First-principles data

Compound  Space group  Theory  Cell volume per atom [Å^3/atom]  experiment
rock-salt AgF  Fm-3m  HSE06  15.6  volume 14.89 Å³/atom (diffraction)